Simulation summary

compound	symmetry	case	method	remark	result	observed
HfZr4O10	I4/m	+1.5% equibiaxial strain in (001), other strain components zero	HSE06@PBE	-	theoretical direct band gap 5.470 eV	-
Ga4P3As	R3m	-	PBEsol	doubtful	electron effective mass m* 0.17 mₑ	-
ZrNbN2	P4/mmm	-	PW91	doubtful	Fermi velocity averaged over the Fermi surface 8.127 10⁵ m/s	-
Li8PbO6	R-3	[1-100]–[0001] shear strain: +6.75%	PBE	doubtful	harmonic mean of the directional hole effective masses 2.157 mₑ	-
GaAlSb2	Cm	+1% (001) biaxial strain	PBE	-	cell volume per atom 24 Å3/atom	-
Cs2CdSnBr5Cl	Amm2	cell parameters taken from Cs2PbSnBr5Cl	PBE	-	theoretical direct band gap 1.896 eV	-
RuNi3Ge2Si2	Pm	-	LDA	-	DOS within ~0.2 eV of EF 0.255 states/eV per atom	-
MnP-type NiSi	Pnma	+1.6% biaxial strain in the (001) plane	PBEsol	-	largest Si–ligand distance in the first coordination shell 2.707 Å; out-of-plane strain normal to (001) -1.718 %	-
SnGeSe2	-	2D slab, in-plane strain: +4%, biaxial	PBEsol	-	theoretical VBM–CBM gap 1.2 eV	-
ScInAl2O6	R3	-	MACE-MPA-0 (machine-learned potential)	-	lowest zone-centre optic mode frequency (negative when imaginary) 162.9 cm-1	-
AgCuIn2	P3m1	-	PBEsol	-	lowest zone-centre optic mode frequency (negative when imaginary) 37.89 cm-1	-
TaWO4	Cmmm	-	revPBE	-	cell volume per atom 12 Å3/atom	-
FeCoPt	Imm2	-	EAM (force field)	-	lowest zone-centre optic mode frequency (negative when imaginary) 108.2 cm-1	-
InLuO3	P3m1	-	MACE-MPA-0 (machine-learned potential)	-	E_f -2.7 eV per atom	-
Au2Ga2S3Se	Pm	-	PBE	-	density 7.564 g/cm3; average distance from each atom to its closest neighbor 2.503 Å; lattice parameter along the a axis 3.877 Å; unit cell dimension b 3.758 Å; lattice constant c 10.68 Å; cell angle beta (conventional cell) 90.36 degrees	-
PbBi4Te7	P-3m1	-	LDA	-	theoretical VBM–CBM gap 0.3 eV	band gap = 0.2 eV
Rb4K2Co2O5	C2/m	-	PBE+U	-	cell volume per atom 22 Å3/atom	-
NaCdP	P6_3mc	-	PBEsol	-	cell volume per atom 25 Å3/atom	-
Mg8S7Se	P3m1	-	PBE+D3	doubtful: it includes the strain energy of another functional's geometry	E_f -1.5 eV per atom	-
In2GaAlSe6	P-6m2	-	PBE	without LO-TO splitting	highest optical phonon frequency at Γ 332 cm-1	-
Sn3PtS8	R-3m	-	PET-OMAD-S (machine-learned potential)	-	lowest zone-centre optic mode frequency (negative when imaginary) 53.99 cm-1	-
PbBeSSe	P6_3mc	-	rev-vdW-DF2	-	cell volume per atom 22 Å3/atom	-
CdI2-type HfSe2	-	+1.5% (0001) biaxial strain	PBE+D3(BJ)	-	theoretical direct band gap 1.278 eV	unstrained HfSe2 (1T, P-3m1): smallest direct gap = 2.02 eV (reflectivity)
In2AsSb	P3m1	-	PBEsol	-	cell volume per atom 31 Å3/atom	-
GeSi3	C2/m	4 GPa	PET-OMat-S (machine-learned potential)	-	lowest zone-centre optic mode frequency (negative when imaginary) 85.30 cm-1	-
RuO2	P4_2/mnm	uniaxial [001] strain of +1%, laterally clamped	GFN1-xTB (tight binding)	-	strain energy 1.017 meV atom⁻¹; tension-positive uniaxial stress 3.192 GPa	-
In2GaAl3P6	P-4m2	-2% (110) biaxial strain	GFN1-xTB (tight binding)	-	strain energy 5.675 meV atom⁻¹; ⟨σ∥⟩ (tension positive) -2.032 GPa	-
wurtzite ZnS	P63mc	-	PBE	-	cell volume per atom 20 Å3/atom	volume = 19.81 Å³/atom (diffraction)
Cd2SO	P4/mmm	+0.5% (110) biaxial strain	PBEsol	-	cell volume per atom 17 Å3/atom	-
Pb2SnTiO6	Pmm2	[100]–[010] shear strain: +2.25%	PBE	-	average distance from each atom to its closest neighbor 2.042 Å; shortest Sn–X distance (X in the first shell) 1.965 Å; largest Sn–ligand distance in the first coordination shell 2.078 Å	-
lithium formate monohydrate (LiCH3O3)	-	1 GPa	r2SCAN+D3(BJ)	-	lattice parameter along the a axis 9.835 Å; lattice constant c 4.747 Å; density 1.646 g/cm3; average distance from each atom to its closest neighbor 1.195 Å; shortest O–X distance (X in the first shell) 0.981 Å; largest O–ligand distance in the first coordination shell 1.258 Å	LiCH3O3 (Pna21): a = 9.989, b = 6.504, c = 4.856 Å (X-ray diffraction, on the paper's own axes)
Ta2Nb2OSe7	-	2D slab	PBEsol	-	average distance from each atom to its closest neighbor 2.408 Å; vertical height h between the lowest and highest atoms 3.427 Å; lattice parameter along the a axis 6.736 Å; unit cell dimension b 11.67 Å; mean bond length between the O site and its 3 nearest neighbours 2.060 Å	-